DFT results

* La5YO9 (R3), neutral La vacancy (site 3 of 3), 30-atom cell: GGA-PBEsol mean outward shift of the defect site's first shell of neighbours 0.158 Å, largest shift of a host atom 0.264 Å
* tetragonal ordered AlP₀.₂As₀.₈ (100) (I4̄), 13.4 Å film: GGA-PBEsol mean distance to the nearest neighbour 2.420 Å, distance between the film's outermost nuclei 12.64 Å, shortest distance between two atoms 2.375 Å
* hexagonal CuLiS (112̄0) (P6₃/mmc), 9.7 Å film: GGA-PBE surface energy 0.46 J/m2
* monoclinic MoSeTe (Cm), nanosheet, 2 layers: r2SCAN+rVV10 mean distance to the nearest neighbour 2.598 Å, height between the outermost atoms 10.63 Å, mean spacing of the layers 7.066 Å
* ClFe₂P, P-site Si (SiP) in a sheet, 25% Si: GGA-PBEsol (remark: doubtful: differences from other cells or methods may come from unequal k-meshes, smearings or other settings) net spin moment of the cell 17.34 μB, largest spin moment on one atom 2.123 μB
* rhombohedral Al₂GaInO₆ (R3), neutral In-on-Al antisite (InAl) (site 1 of 2), 40-atom cell, from the pure elements: MACE-MPA-0 (machine-learned potential) defect formation energy 4.62 eV
* orthorhombic Br₃Cl₃Cs₂PbSn (Cmmm): HSE (remark: doubtful: it includes the strain energy of another functional's geometry) energy of mixing from Cs2PbSnBr6 and Cs2PbSnCl6 in the P4/mmm structure 0.903 meV/atom
* monoclinic ordered NbAs₀.₂₅P₀.₇₅ (Cm): PET-OMat-S (machine-learned potential) energy of formation -0.90 eV/atom
* tetragonal LiO₃Ta (P4mm): GGA-PBEsol lattice constant a 3.927 Å, lattice constant c 3.997 Å, density 6.356 g/cm³, mean distance to the nearest neighbour 1.950 Å, mean distance from Ta to its 5 nearest neighbours 1.953 Å; vs lab value: LiO3Ta (trigonal, R3c): density = 7.45 g/cm³ (single crystal, 298 K)
* trigonal Al₃N₄Y (P3m1), N-site C (CN) (site 2 of 4), 1 in 16: GGA-PBE substitution energy 4.26 eV
* orthorhombic AgAs₂CuS₂ (100) (Pmn2₁), 5.8 Å film: LDA ionization energy 5.18 eV
* rhombohedral Ge₂N₄Si (R3m): vdW-DF-C09 energy of formation -0.58 eV/atom
* monoclinic LaLuO₃ (001) (P2₁/m), 13.3 Å film: PBE+D4 (remark: doubtful: it includes the strain energy of another functional's geometry) surface energy 1.92 J/m2
* monoclinic Hf₃S₄Se₂ (Cm), nanosheet, 2 layers: HSE06@PBE theoretical band gap 1.58 eV
* NiAs-type BiRh (101̄0) (P6₃/mmc), 14.5 Å film: SevenNet-l3i5 (machine-learned potential) surface energy 0.69 J/m2
* orthorhombic LiSbZn (Cmc2₁): LDA lattice constant a 4.344 Å, lattice constant b 7.524 Å, lattice constant c 7.033 Å
* Si2CO2 (I-4m2): revPBE+D3(BJ) volume 10.5 Å³/atom
* monoclinic BiSbSeTe₂ (C2/m): PET-OMat-S+D3(BJ) (machine-learned potential) energy of formation -0.25 eV/atom
* trigonal O₈Si₂SnTi (P3m1): rigid-ion Morse (force field) highest zone-centre vibration of the computed cell 1068 cm⁻¹
* orthorhombic PtSi₂Ti (010) (Pmn2₁), 16.4 Å film: PET-OMat-S (machine-learned potential) surface energy 1.50 J/m2
* Fe3CoPdNi (Amm2), (010) surface, 7.4 Å film: GGA-PBEsol density of states within about 0.2 eV of the Fermi level 1.093 states/eV per atom, spin polarisation near the Fermi level -70.87 %, largest spin moment on one atom 2.995 μB
* trigonal AlCu₂GaO₄ (P3̄m1), under -1.2% of biaxial strain in the (0001) plane: B3LYP theoretical widest gap near the Fermi level 3.451 eV, theoretical gap between filled and empty levels 3.451 eV; vs lab value: unstrained CuAl0.5Ga0.5O2 (alloy, R-3m): band gap = 2.84 eV (optical absorption)
* fluorite-type NiSi₂ (111), 6.2 Å film: r²SCAN (remark: doubtful: it includes the strain energy of another functional's geometry) surface energy 1.16 J/m2
* hexagonal BiIn₂ (112̄0) (P6₃/mmc), 8.1 Å film: PW91 theoretical band gap 0.00 eV